InSiTe₃ in P3̄1m, two-dimensional structure, thickness 1 layer
functional: GW (G₀W₀@r2SCAN)
theoretical bandgap: 1.95 eV

Y2Cu6Al in P-3m1, Sc substituting for Y, 1 in 6
functional: DFT (PBEsol)
substitutional energy: 0.15 eV

BaAlSnH in P3m1, (112̄0)-oriented surface, thickness t = 11.4 Å
functional: HISS
theoretical bandgap: 0.84 eV

Ti4WAl2C3 in R3m, neutral Al vacancy (next to 6 Al and 6 Ti), 40-atom cell
functional: r2SCAN+SOC
density of electronic states g(E) within roughly 0.4 eV on either side of the Fermi level: 0.427 states/eV per atom

Mg₂CrCo₃S₈ in R3̄m
functional: DFT (r2SCAN)
remark: not the ground state
lattice parameter a: 6.968 angstrom
unit-cell edge length c: 17.14 angstrom

thortveitite-type indium pyrosilicate
functional: DFT (PBEsol)
lattice parameter a: 6.634 angstrom
b lattice parameter: 8.659 angstrom
unit-cell edge length c: 4.731 angstrom
density: 4.982 g/cc
mean NN distance: 1.724 angstrom
β (conventional cell): 102.6 degrees
experiment: a = 6.626, b = 8.604, c = 4.707 Å (single crystal, 300 K, single-crystal X-ray diffraction, on the paper's own axes), density 5112 kg/m³

Zr₁₀Ga₆N in P3̄1m, (101̄1)-oriented surface, thickness t = 8.7 Å
functional: DFT (r2SCAN)
density of electronic states g(E) within roughly 0.2 eV on either side of the Fermi level: 0.879 states/eV per atom

TaCo2 in Fd-3m
functional: DFT (PBEsol)
density of electronic states g(E) within roughly 0.4 eV on either side of the Fermi level: 1.392 states/eV per atom
spin polarization P close to the Fermi level: -11.03 %
largest single-site spin moment (m_max): 0.321 μ_B

RuPdAs in F-43m
functional: MS-B86bl
theoretical bandgap: 0.00 eV

Ti5Ta3C4 in Cm, B substituting for C (next to 2 Ta and 4 Ti), 1 in 8
functional: MS1
remark: doubtful: it includes the strain energy of another functional's geometry
substitutional energy: 0.90 eV

niobium disilicide in P3₁12, V_Nb[0] center, 27-atom supercell
functional: DFT (r2SCAN)
density of electronic states g(E) within roughly 0.4 eV on either side of the Fermi level: 0.308 states/eV per atom

Bi₆O₃GeS₅ in Cmme, middle pair
functional: r2SCAN+rVV10
remark: doubtful
net spin magnetization integrated over the cell: 2 μ_B
largest single-site spin moment (m_max): 0.351 μ_B

TiTa2Ge6, (001) film, about 14 Å thick ({0001} on the underlying hexagonal axes), with Mo for the outermost Ta
functional: DFT (r2SCAN)
density of electronic states g(E) within roughly 0.2 eV on either side of the Fermi level: 0.598 states/eV per atom

Fr2Na3Br5 in C2/m, (010) surface, 9.3 Å film
functional: DFT (r2SCAN)
IP: 6.10 eV

SrCuCrAs₂ in I4̄m2
functional: WC
density of electronic states g(E) within roughly 0.2 eV on either side of the Fermi level: 0.424 states/eV per atom
spin polarization P close to the Fermi level: 98.10 %
largest single-site spin moment (m_max): 2.972 μ_B

Hf₄TiC₂N₃ in Immm, (001)-oriented surface, thickness t = 7.9 Å
functional: TM
remark: doubtful: it includes the strain energy of another functional's geometry
surface energy σ: 4.31 J m-2

LaRhNiGa₂ in P4/nmm, Rh_Ni[0] center, vs. pure elements, 30 atoms/cell
functional: MS-B86bl
remark: doubtful: it includes the strain energy of another functional's geometry
E_form: -0.54 eV

Hf4Nb2Al3C3 in C2/c, neutral C vacancy (site 2 of 2), 24-atom cell, from the pure elements
functional: MACE-MPA-0 (machine-learned potential)
E_form: 2.70 eV

ordered Cs₀.₂K₀.₈H in C2/m, (010)-oriented surface, thickness t = 8.1 Å
functional: hybrid DFT (HSE06)
conduction band minimum below the vacuum level: 0.71 eV

6H-Ba₃CaRu₂O₉
functional: Hartree-Fock
remark: not the ground state
largest single-site spin moment (m_max): 2.243 μ_B

CaPb4S5 in I4/m, Ga substituting for Pb, 1 in 12
functional: DFT (r2SCAN)
substitutional energy: 1.22 eV

Ba₃Sr₂Al₅Sn in P6̄m2
functional: DFT-LDA
remark: doubtful
density of electronic states g(E) within roughly 0.4 eV on either side of the Fermi level: 0.494 states/eV per atom

MoPd₂ in Cmcm
functional: EAM (force field)
cell volume per atom: 15.9 Å^3/atom

TiIrO₄ in I4₁md, (110)-oriented surface, thickness t = 4.6 Å
functional: hybrid DFT (HSE06)
density of electronic states g(E) within roughly 0.2 eV on either side of the Fermi level: 0.305 states/eV per atom

Sc₂Cr₂CSi₂ in C2/m
functional: DFT (PBEsol)
elastic-constant Debye temperature T_D: 593.5 K

HfSeH₂ in R3m, V_H[0] center (site 1 of 2), 32-atom supercell
functional: DFT-LDA
remark: doubtful
net spin magnetization integrated over the cell: 0.059 μ_B
largest single-site spin moment (m_max): 0.010 μ_B

SrRuIr₂Ga₄ in R3̄m, Na_Sr center, 1/4 substitution
functional: DFT (r2SCAN)
substitutional energy: 1.60 eV

FeCoSn4 in I422, (100) surface, 12.6 Å film
functional: hybrid DFT (HSE06)
density of electronic states g(E) within roughly 0.2 eV on either side of the Fermi level: 0.325 states/eV per atom
spin polarization P close to the Fermi level: 0.09 %
largest single-site spin moment (m_max): 2.824 μ_B

SrMg₂Ag in Cmcm, (001)-oriented surface, thickness t = 16.9 Å
functional: PET-OMAD-S (machine-learned potential)
surface energy σ: 0.73 J m-2

TlTaSe3 in Pnma, (001) surface, 14.7 Å film
functional: hybrid DFT (HSE06)
theoretical lowest direct bandgap: 1.043 eV

Fe₂Pt₂Pd₅ in C2/m, (010)-oriented surface, thickness t = 3.8 Å
functional: DFT (r2SCAN)
total magnetic moment per atom: 1.04 μ_B/atom

VGeSb in P4/nmm, (100)-oriented surface, thickness t = 3.6 Å
functional: hybrid DFT (HSE06)
remark: doubtful: it includes the strain energy of another functional's geometry
surface energy σ: 0.85 J m-2